Na2ZrF6 (P-31m); vdW-DF3-opt2; C$_{44}$ 38.20 GPa; Poisson's ratio ν$_H$ in the Hill approximation 0.277; longitudinal wave speed c$_L$ in a polycrystal 4.891 km/s; shear sound speed (polycrystalline) 2.715 km/s; θ$_D$ from elastic constants 372.7 K
WMo$_2$ (Fd-3m), on the lattice of WCr2; MGGAC; near-Fermi-level density of states (DOS, window half-width ≈ 0.2 eV) 0.861 states/eV per atom
AgIn$_3$As$_2$Se$_2$ (P-4m2); HSE06 hybrid DFT; computed smallest valence-to-conduction band gap at the same k-point 0.491 eV
half-Heusler LiAlSn (F-43m); AM05; bulk modulus B$_0$ 46 GPa
AlB$_2$N$_2$P (I-4m2), +3% uniaxial strain along [110]; HSE06 hybrid DFT; computed smallest valence-to-conduction band gap at the same k-point 2.246 eV
Fe$_4$Ga$_3$Ge (P4/mmm); GGA-PBEsol; shear sound speed (polycrystalline) 3.221 km/s; θ$_D$ from elastic constants 473.4 K
GeSnS$_4$ (I-4); HSE06 hybrid DFT; computed band gap 3.4 eV
Ga$_5$P$_3$Sb$_2$ (I-4m2); PET-OMat-S (machine-learned potential); volume per atom 24 Å³/atom
Mo2SSeTe2 (P3m1); GGA-PBEsol (remark: doubtful: it includes the strain energy of another functional's geometry); formation energy per atom -0.5 eV atom⁻¹
Cu$_2$MgSiSe$_2$Te$_2$ (C2); r2SCAN+rVV10; hole effective mass (harmonic mean over directions) 0.367 m_0
10H-zinc monosulfide (P6$_3$mc), -0.75% biaxial strain in the (11-20) plane; GGA-PBEsol; frequency of the lowest Γ-point optical mode (negative values denote imaginary frequencies) 26.93 cm-1; direction-averaged optical dielectric constant 6.083; isotropically averaged refractive index n(λ → ∞) 2.466; vs measured: unstrained ZnS (phase not stated): refractive index = 2.35 (visible to near-IR); unstrained ZnS (zincblende, F-43m): electronic permittivity = 5.15
Y$_5$SbBi$_4$ (Immm); GGA-PBEsol; θ$_D$ from elastic constants 223.6 K
L21 NbRu$_2$Al, +1.5% uniaxial strain along [111]; optB88-vdW; volume per atom 15 Å³/atom; vs measured: unstrained NbRu2Al (Fm-3m): volume = 14.43 Å³/atom (diffraction)
titanium(IV) oxide(B) (C2/m), +0.75% shear strain between [001] and [010]; r2SCAN+D3(BJ)-ATM; computed band gap 3.2 eV; vs measured: TiO2 (TiO2 (B), C2/m): band gap = 3.0 eV (n-type)
MgIn$_2$GeN$_4$ (I-42m), on the lattice of MgIn2SnN4; r2SCAN+D3(BJ)-ATM; computed band gap 0.9 eV
TiZrC (P3m1); RPA@r2SCAN; formation energy per atom -0.6 eV atom⁻¹
YMn2O6 (P-31m); HSE06 hybrid DFT; net magnetic moment μ 0.6 Bohr magnetons per atom
LaTi2Zn4 (I4/mmm); GGA-PBEsol; volume per atom 17 Å³/atom
Sc$_2$Pd$_2$LiAu (Amm2); PET-MAD-S 1.6 (machine-learned potential); Voigt–Reuss–Hill shear modulus 39.14 GPa; isotropic Young's modulus in the Voigt–Reuss–Hill (VRH) scheme 102.8 GPa; Poisson's ratio ν$_H$ in the Hill approximation 0.313; longitudinal wave speed c$_L$ in a polycrystal 4.200 km/s; shear sound speed (polycrystalline) 2.191 km/s; θ$_D$ from elastic constants 282.8 K
GaAl$_3$N$_4$ (P-43m), at 5 GPa; HSE06 hybrid DFT; computed band gap 4.7 eV; vs measured: Al0.75Ga0.25N (alloy, wurtzite, P63mc): band gap = 5.25 eV (film, 300 K, deep-UV photoluminescence)
Ba$_2$Sb$_2$O$_2$Te$_3$ (C2/m); r2SCAN+D3(BJ) (remark: doubtful); direction-averaged optical dielectric constant 12.20; isotropically averaged refractive index n(λ → ∞) 3.494
Sn$_2$Pb$_2$S$_2$TeSe (Pm), +2.4% uniaxial strain along [100]; r2SCAN+rVV10; largest Pb–ligand distance in the first coordination shell 3.635 Å; strain averaged over the two transverse directions -0.731 %
kesterite copper zinc tin sulphide, +2.4% biaxial strain in the (001) plane, other dimensions held; r2SCAN meta-GGA; strain energy per atom 11.27 meV per atom; average in-plane stress (tensile positive) 3.572 GPa
CaIrNiP$_2$ (I-4m2); DFT-LDA; volume per atom 15 Å³/atom